Simulation summary

## beta′-lithium nickel phosphate
r²SCAN+U results
calculated smallest valence-to-conduction band separation at the same k-point: 4.02 eV
measured: LiNiPO4 (Pnma): optical gap 5.1 eV (powder, main absorption edge in diffuse reflectance)

## HgZnS2 (I-42d), holes
HSE06+SOC results
thermopower at 600 K for a doping level of 1e+18 cm⁻³: 659 μV/K
thermopower at 600 K for a doping level of 1e+19 cm⁻³: 462 μV/K
thermopower at 600 K for a doping level of 1e+20 cm⁻³: 271 μV/K
thermopower at 600 K for a doping level of 1e+21 cm⁻³: 111 μV/K

## wurtzite indium arsenide (P6₃mc), electrons in the conduction band
HSE06+SOC results
thermopower at 600 K for a doping level of 1e+18 cm⁻³: -170 μV/K
thermopower at 600 K for a doping level of 1e+19 cm⁻³: -65 μV/K

## TiTl₂O₃ (Pnma), hole-type charge carriers
HSE06+SOC results
maximum S²σ/τ at 300 K: 20 ×10¹⁰ W/(m K² s)
maximum S²σ/τ at 600 K: 31 ×10¹⁰ W/(m K² s)
maximum S²σ/τ at 900 K: 34 ×10¹⁰ W/(m K² s)

## Ir₂FeBa₃O₉ (P6₃/mmc)
r²SCAN+U results
Ba root mean square displacement (1D RMSD) at 298 K: 0.083 Å
Fe root mean square displacement (1D RMSD) at 298 K: 0.069 Å
Ir root mean square displacement (1D RMSD) at 298 K: 0.057 Å
O root mean square displacement (1D RMSD) at 298 K: 0.088 Å

## RbMg(CO3)F (P-62m)
r2SCAN meta-GGA results
remark: signs depend on the cell's orientation
ionic part of the EO coefficient r11: 0.55 pm/V

## BaAl2P2 (P21/c)
r2SCAN meta-GGA results
remark: without LO-TO splitting
highest-frequency Γ mode without LO–TO splitting: 414 cm-1

## MoSr₃O₆ (C2/m), electrons in the conduction band
HSE06+SOC results
thermopower at 900 K for a doping level of 1e+18 cm⁻³: -745 μV/K
thermopower at 900 K for a doping level of 1e+19 cm⁻³: -546 μV/K
thermopower at 900 K for a doping level of 1e+20 cm⁻³: -351 μV/K
thermopower at 900 K for a doping level of 1e+21 cm⁻³: -170 μV/K

## BiIrSe (P213)
r2SCAN meta-GGA results
highest polar longitudinal optical phonon frequency: 215 cm-1

## IrPdSrO₆ (P3̄1c)
r2SCAN meta-GGA results
ω_max: 699 cm-1
mean phonon frequency: 365 cm-1
θD (from mean phonon frequency): 701 K
maximum phonon gap: 148 cm-1
vibrational zero-point energy: 67.9 meV/atom
heat capacity per unit mass at constant volume and 298 K: 0.350 J/g·K

## K2TeCl6 (P21/c), electrons
HSE06+SOC results
thermopower at 900 K for a doping level of 1e+18 cm⁻³: -715 μV/K
thermopower at 900 K for a doping level of 1e+19 cm⁻³: -517 μV/K
thermopower at 900 K for a doping level of 1e+20 cm⁻³: -319 μV/K
thermopower at 900 K for a doping level of 1e+21 cm⁻³: -124 μV/K

## RuNiSbO₆ (P3̄1c), at a temperature of 600 K
r²SCAN+U results
median phonon mean free path for heat conduction: 24 nm
median vg (heat carriers): 3.3 km s⁻¹
median τ of heat-carrying phonons: 5.1 ps

## Ca3TaO6 (R-3)
r2SCAN meta-GGA results
remark: has imaginary modes
most negative vibrational frequency of the lattice: -23 cm-1

## calcium azide (Fddd), hole-type charge carriers
r²SCAN+SOC results
thermopower at 600 K for a doping level of 1e+18 cm⁻³: 856 μV/K
thermopower at 600 K for a doping level of 1e+19 cm⁻³: 657 μV/K
thermopower at 600 K for a doping level of 1e+20 cm⁻³: 459 μV/K
thermopower at 600 K for a doping level of 1e+21 cm⁻³: 258 μV/K

## KFe₃S₂O₁₄H₆ (R3̄m)
r²SCAN+U and HSE06 results
εs: 8.0

## silver hexafluorosilicate (C2/m)
r2SCAN meta-GGA results
average on-site force constant of Ag: 49 N/m
average on-site force constant of Si: 604 N/m
average on-site force constant of F: 174 N/m

## In2MoO6 (P42/mnm), at 600 K
r2SCAN meta-GGA results
upper cut-off frequency enclosing 50% of the integrated spectral thermal conductivity κ(ω) for 100 nm grains: 97 cm-1
upper cut-off frequency enclosing 90% of the integrated spectral thermal conductivity κ(ω) for 100 nm grains: 208 cm-1

## Bi₃Sr₅F (I4/mcm), at a temperature of 300 K
r²SCAN+rVV10 results
grain-interior phonon thermal conductivity parallel to a at 100 nm grain size: 0.59 W/(m·K)
b-axis κph within one 100 nm crystallite: 0.59 W/(m·K)
lattice thermal conductivity κL of an individual 100 nm crystallite along the c axis: 0.67 W/(m·K)

## copper indium sulfide (Pna2₁)
HSE06+SOC results
intrinsic Seebeck coefficient along the a axis at 900 K: -498 μV/K
intrinsic Seebeck coefficient along the b axis at 900 K: -495 μV/K
undoped c-axis Seebeck coefficient at 900 K: -527 μV/K

## black phosphorus (Cmce)
r²SCAN+rVV10 results
P–P nearest-neighbor distance: 2.21 Å

## beryllium hydroxide (P2₁2₁2₁), electrons in the conduction band
HSE06+SOC results
maximum S²σ/τ at 300 K: 3.0 ×10¹⁰ W/(m K² s)
maximum S²σ/τ at 600 K: 8.5 ×10¹⁰ W/(m K² s)
maximum S²σ/τ at 900 K: 15 ×10¹⁰ W/(m K² s)

## AlIn₇P₈ (F4̄3m), hole-type charge carriers
HSE06+SOC results
thermopower at 300 K for a doping level of 1e+18 cm⁻³: 522 μV/K
thermopower at 300 K for a doping level of 1e+19 cm⁻³: 328 μV/K
thermopower at 300 K for a doping level of 1e+20 cm⁻³: 158 μV/K
thermopower at 300 K for a doping level of 1e+21 cm⁻³: 48 μV/K

## AlMgON (Pca2₁)
r2SCAN meta-GGA results
frequency of the strongest Raman-active phonon: 367 cm-1
percentage share of the strongest Raman line in the spectrum's area: 14
differential Raman cross section per unit volume of the strongest line: 14 ×10⁻⁹ per cm per sr
sum of the scattering efficiencies of all Raman lines: 100 ×10⁻⁹ per cm per sr
average electronic permittivity εel: 3.49

## barium orthogermanate (P2₁/c), at a temperature of 300 K
r2SCAN meta-GGA results
grain-interior phonon thermal conductivity parallel to a at 100 nm grain size: 0.80 W/(m·K)
b-axis κph within one 100 nm crystallite: 1.1 W/(m·K)
lattice thermal conductivity κL of an individual 100 nm crystallite along the c axis: 0.75 W/(m·K)